[DFT-r2SCAN] MgAl2Se3S [Cm, no. 8]: atomic volume = 24.4 Å³/atom
[DFT-r2SCAN] NaAuC2 [P4/mmm, no. 123]: atomic volume = 18.1 Å³/atom
[DFT-r2SCAN] Sr2PtNiO6 [R-3, no. 148]: atomic volume = 11.7 Å³/atom
[DFT-PBEsol] AgNi2Pd2Sn [Imm2, no. 44]: atomic volume = 14.8 Å³/atom
[PET-MAD-S 1.6 (machine-learned potential)] Ta2Nb2CN [P3m1, no. 156]: atomic volume = 13.8 Å³/atom
[MACE-MPA-0+D3(BJ) (machine-learned potential)] InGaAl2S4Se2 [Cm]: atomic volume = 22.0 Å³/atom
[MACE-MPA-0 (machine-learned potential)] HfZr2S6 [P-3m1, no. 164]: atomic volume = 18.4 Å³/atom
[DFT-PBEsol] TiNiCo2Al10 [I4/mmm, no. 139]: atomic volume = 14.7 Å³/atom
[DFT-r2SCAN] WRh3 [I4/mmm, no. 139]: atomic volume = 14.1 Å³/atom [experimental value: WRh3 (P63/mmc): volume = 14.00 Å³/atom (diffraction)]
[DFT-PBEsol] ordered CoIn0.25Al0.75 [Pmmm, no. 47]: atomic volume = 12.1 Å³/atom
[MS-PBEl] CuIn2 [Fm-3m, no. 225]: atomic volume = 20.8 Å³/atom
[PET-OMAD-S (machine-learned potential)] Zr4C2N [Cmmm]: atomic volume = 14.2 Å³/atom
[BEEF-vdW] YAgTe2 [P-421m, no. 113]: atomic volume = 30.6 Å³/atom
[DFT-r2SCAN] Sc3Pd2Cu [P-3m1, no. 164]: atomic volume = 17.6 Å³/atom
[DFT-r2SCAN] SrSiV2O8 [P-3, no. 147]: atomic volume = 13.4 Å³/atom
[PET-MAD-S 1.6 (machine-learned potential)] Ti2Nb5Pd [I4/mmm, no. 139]: atomic volume = 17.2 Å³/atom
[DFT-r2SCAN] ordered LaCo2Si0.5Ge0.5N [Amm2, no. 38]: atomic volume = 14.3 Å³/atom
[r²SCAN+rVV10] FeMnPtPd2Ni3 [Pm, no. 6]: atomic volume = 13.0 Å³/atom
[MACE-MPA-0 (machine-learned potential)] Rh3Ag4 [I4/mmm, no. 139]: atomic volume = 16.3 Å³/atom
[DFT-PBEsol] Ca3PdZn8 [C2/m, no. 12] (remark: doubtful: it relaxed to a cell whose proportions differ from the given one's by over 8%): atomic volume = 17.7 Å³/atom
[DFT-r2SCAN] Au2AsPO8 [P-4]: atomic volume = 13.1 Å³/atom
[rev-vdW-DF2] ordered GeTe0.5Se0.5 [P4/mmm, no. 123]: atomic volume = 24.7 Å³/atom
[DFT-PBEsol] ordered Hf1.75Ti0.25CoAu [Cm, no. 8]: atomic volume = 17.0 Å³/atom
[DFT-HSE06] Mn4Fe3RuNi4Ga4 [P-43m, no. 215] (remark: doubtful): atomic volume = 13.1 Å³/atom
[PET-OMat-S (machine-learned potential)] La3Pt2NiIn3 [P-62m, no. 189]: atomic volume = 23.8 Å³/atom
[DFT-PBEsol] CaRhSiN [P4/nmm, no. 129]: atomic volume = 15.4 Å³/atom
[rVV10] Sn2NiF6 [P-3, no. 147]: atomic volume = 13.7 Å³/atom
[MACE-MPA-0 (machine-learned potential)] alpha-PbO2-type tin dioxide: atomic volume = 12.3 Å³/atom [experimental value: SnO2 (P42/mnm): volume = 11.92 Å³/atom (diffraction)]
[SCAN+rVV10] AgAuInBSe4 [I-4, no. 82]: atomic volume = 22.7 Å³/atom
[SG4] NbRuNiAl [F-43m, no. 216]: atomic volume = 13.9 Å³/atom
[DFT-PBEsol] Hf2CrRh [P4/mmm, no. 123]: atomic volume = 16.3 Å³/atom
[DFT-r2SCAN] TiVC [I41md]: atomic volume = 12.0 Å³/atom